First-principles data

compound; symmetry; case; theory; remark; result; experimental value
HfZrW2O8; C222; -; PBEsol; -; atomic volume 12.5 Å³ per atom; -
merenskyite (PdTe₂); -; (11-20) slab, film thickness 4.0 Å; PBEsol; -; density of states within about 0.2 eV of the Fermi energy 0.547 states/eV per atom; -
Mg3ZnS4; P-6m2; -; PBEsol; -; enthalpy of formation -1.20 eV atom⁻¹; -
BaTeO₄; I4₁/a, tetragonal; -; PBEsol; -; effective mass of electrons 0.49 mₑ; -
Zn₃SiGe₂N₆; C2/m, monoclinic; -; PBEsol; -; bulk modulus B 225 GPa; -
GeSiO4; I41md; Sb substituting for Ge, 1 in 6; MACE-MPA-0+D3(BJ) (machine-learned potential); -; substitution energy 2.05 eV; -
Ta₄CN; P-3m1, trigonal; Nb-for-Ta substitution (Nb_Ta) (next to 3 C), on 1 of 16 sublattice sites; PBEsol; -; substitution energy 0.10 eV; -
InGaSe₂ (indium gallium selenide); P-3m1, trigonal; sheet, 1-layer; PBE+D3(BJ); -; cleavage energy E_cl 0.30 J m⁻²; -
YAl₃N₄ (yttrium aluminum nitride); P3m1, trigonal; (11-20) slab, film thickness 6.5 Å; PBE; -; "average nearest-neighbor distance 1.890 Å; film thickness measured between the outermost atomic centers 5.723 Å; minimum nearest-neighbour distance 1.805 Å"; -
AsPS₃; P2₁/c, monoclinic; sheet, 1-layer; HSE06@PBE; -; theoretical bandgap 3.01 eV; -
rutile SnO₂(100) surface; -; film thickness 7.3 Å; r²SCAN; -; electron affinity (EA) 6.19 eV; SnO2 (rutile, P42/mnm): electron affinity 4.5 eV (approximate, from conduction band minimum versus vacuum)
InAlAsSb; P2221; -; PBE; -; "cell length a 6.189 Å; b lattice parameter 6.200 Å; lattice constant c 6.180 Å; crystallographic density D_x 4.740 g/cm³; average nearest-neighbor distance 2.617 Å; minimum nearest-neighbour distance 2.537 Å"; -
Pt2Mo-type VNi₂(001) surface; Immm, orthorhombic; film thickness 7.5 Å; r²SCAN; -; work function Φ 4.94 eV; -
SnGeSe₂; Pmc2₁, orthorhombic; sheet, 3 ML; rev-vdW-DF2; doubtful; electron affinity (EA) 4.47 eV; -
Cr₂In intermetallic; I4/mmm, tetragonal; (110) slab, film thickness 6.4 Å; PBEsol; -; theoretical bandgap 0.00 eV; -
Bi₄Sb₄Se₅STe₆; Pm, monoclinic; -; PET-OMAD-S+D3(BJ) (machine-learned potential); -; atomic volume 27.9 Å³ per atom; -
orthorhombic Cu₂GeSe₃(100) surface; -; film thickness 7.9 Å; PBEsol; -; work function Φ 5.07 eV; -
Ru2TaNbO8; Immm; -; PBE; -; "density of states within about 0.4 eV of the Fermi energy 0.665 states/eV per atom; mixing energy relative to RuNbO₄ and RuTaO₄ in the Cmmm structure -0.547 meV/atom"; -
WTe₂ (tungsten telluride); -; Ta-for-W substitution (Ta_W) in a sheet, doped with 25% tantalum; r²SCAN; -; work function Φ 4.87 eV; -
RuPt intermetallic; P-6m2, hexagonal; (11-20) slab, film thickness 6.8 Å; r²SCAN; -; γ_surf 2.46 J m⁻²; -
B2PN; P-4m2; Se substituting for P, 1 in 8; r²SCAN; -; substitution energy 2.89 eV; -
BaCuTeF; P4/nmm; (100) surface, 8.6 Å film; PBEsol; -; theoretical bandgap 1.24 eV; bulk BaCuTeF (P4/nmm): band gap 2.3 eV
ilmenite-type LiNbO3; R-3; -; r²SCAN; -; harmonic mean of the directional hole effective masses 1.819 mₑ; -
L12 PtNi₃(111) surface; Pm-3m, cubic; film thickness 4.2 Å; PBE; doubtful; net magnetic moment μ 0.65 μ_B/atom; -
Sn₂GeSiO₈; Cmm2, orthorhombic; -; rigid-ion Morse (force field); -; atomic volume 10.4 Å³ per atom; -
GaP (gallium phosphide); -; neutral missing Ga atom (V_Ga), simulation box of 32 atoms; PBE+D3(BJ); doubtful: the moment doesn't fit the electron count, so bands are partly filled on this k-mesh; "total magnetization of the cell 1.889 μB; maximum spin magnetic moment on a single atom 0.154 μB"; -
TaSnS₄ (tantalum tin sulfide); P-3m1, trigonal; neutral Sn-on-S antisite (Sn_S) (next to 3 Ta), simulation box of 24 atoms; PBE+D3(BJ); -; density of states within about 0.4 eV of the Fermi energy 0.375 states/eV per atom; -
Ge₃SiO₈; P2/m, monoclinic; -; PBE; -; "cell length a 4.419 Å; b lattice parameter 2.852 Å; lattice constant c 8.863 Å; crystallographic density D_x 5.560 g/cm³; average nearest-neighbor distance 1.854 Å; lattice parameter β (conventional cell) 90.40 °"; -
theta-Al2O3; C2/m; (100) surface, 11.6 Å film; PBE0@PBE; -; theoretical bandgap 6.82 eV; bulk Al2O3 (θ, C2/m): band gap 7.4 eV
rock-salt HfN(001) surface; Fm-3m, cubic; film thickness 9.0 Å; LDA (VWN); -; theoretical bandgap 0.00 eV; bulk HfN (Fm-3m): band gap 0 eV (a metal, no gap)
NaBH₄(001) surface; P4₂/nmc, tetragonal; film thickness 5.8 Å; PBEsol; -; electron affinity (EA) 0.96 eV; -
ScInN₂ (scandium indium nitride); R-3m, rhombohedral; neutral missing Sc atom (V_Sc), simulation box of 28 atoms; r²SCAN; doubtful: the moment doesn't fit the electron count, so bands are partly filled on this k-mesh; "total magnetization of the cell 2.731 μB; maximum spin magnetic moment on a single atom 0.212 μB"; -